First-principles data

crystal	symmetry	case	theory	workfunction [eV]	experiment
AuRa2O3	-	(001) slab, about 13 Å thick (on the ordered crystal's own axes), with Sr for the outermost Ra	DFT (PBEsol)	2.27	-
Ga4Ta2Sc	-	(101) slab, about 13 Å thick (on the ordered crystal's own axes), with Zn for the outermost Ga	DFT (r2SCAN)	4.53	-
YPdGe2	P21/m	(010) surface, 8.5 Å film	r2SCAN+D3(BJ)-ATM	4.04	-
BaAsF	Cmcm, No. 63	(100) slab, 8.9 Å film	DFT (r2SCAN)	2.38	-
AlYC	Cmcm, No. 63	(110) slab, 6.5 Å film	DFT (PBEsol)	3.15	-
Ni6Pt	R-3m, No. 166	(11-20) slab, 5.1 Å film	DFT (PBEsol)	4.75	-
Pt2Co	Cmcm, No. 63	(001) slab, 3.8 Å film	optPBE-vdW	5.61	-
NiTiSc	P-62m, No. 189	(10-10) slab, 14.5 Å film	DFT (r2SCAN)	3.46	-
PdAuIn2	P-3m1	(10-10) surface, 14.5 Å film	r2SCAN+SOC	4.00	-
Ru3PtAl4	R-3m	(11-20) surface, 10.5 Å film	hybrid DFT (HSE06)	4.75	-
GaS	Pnnm	(010) surface, 9.3 Å film	DFT (PBEsol)	4.75	GaS (P63/mmc): work function = 5.8 eV (ultraviolet photoemission in ultrahigh vacuum)
LaMg8	-	(110) slab, about 14 Å thick ({100} on the underlying cubic axes), with In for the outermost Mg	hybrid DFT (HSE06)	4.01	-